First-principles data

Within OFR2, cerium fluorosulfide [P4/nmm] (+1.5% (001) biaxial strain) is found to have a net magnetic moment of 0.33 μB per atom. Within PBEsol, NiCu5 [P-3m1] is found to have a density of states within about 0.2 eV of the Fermi level of 0.453 states/eV per atom, a spin polarisation near the Fermi level of -7.57 % and a largest spin moment on one atom of 0.193 μB. Ni3Cu3Ga2 [Pmmm] was studied in r2SCAN (remark: doubtful), where its density of states within about 0.2 eV of the Fermi level equals 0.336 states/eV per atom. Ag2CdSiSe2Te2 [Fmm2] (+1% biaxial strain in the (001) plane) was studied in r2SCAN, where its energy relative to the unstrained cell equals 0.764 meV/atom and its mean in-plane stress, positive in tension equals 0.453 GPa. CdGeBr4 [C2/m] was studied in LDA, where its volume equals 27.2 Å³ per atom. Sr3HfSnO7 [I4mm] was studied in MACE-MPA-0 (machine-learned potential), where its lowest optical phonon at the zone centre (negative if imaginary) equals 42.05 cm⁻¹. As measured, MoSe2 (2H, P63/mmc) has a refractive index of 3.26 (at 400 nm, Kramers-Kronig reflectivity). molybdenum diselenide [P-6m2] was studied in r2SCAN+D3(BJ), where its onset of strong absorption (10 per μm) equals 1.738 eV, its reflectance at 589 nm equals 40.09 %, its refractive index at 589 nm equals 4.366, its extinction coefficient at 589 nm equals 0.599, its refractive index at 193 nm equals 1.374 and its extinction coefficient at 193 nm equals 2.413. silver aluminate [P6_3/mmc] (+6.75% shear, axes [0001] and [11-20]) was studied in SOGGA11, where its energy relative to the unstrained cell equals 1.684 meV/atom and its shear stress equals 0.736 GPa. Experiment gives C6H4BrNO (P21/c) at ambient pressure a volume of 12.52 Å³/atom (290 K, diffraction). C6H4BrNO [P2_1/c] (at 4 gigapascals) was studied in r2SCAN+D3(BJ)-ATM, where its volume equals 9.8 Å³ per atom. Experimentally, Ni3Al (Pm-3m) has a Debye temperature of 438 K (single crystal, from elastic constants, from elastic moduli, Leibfried method). Within BEEF-vdW, γ′-trinickel aluminide [Pm-3m] is found to have an elastic Debye temperature of 493.0 K. As measured, Co3P2O8 (P21/c) has a volume of 11.17 Å³/atom (diffraction). Co3P2O8 [Cmce] was studied in PET-OMat-S (machine-learned potential), where its volume equals 10.3 Å³ per atom. Within LDA, Nb3FeCu [Fmmm] (on the lattice of Zr3FeCu) is found to have a density of states within about 0.2 eV of the Fermi level of 1.311 states/eV per atom.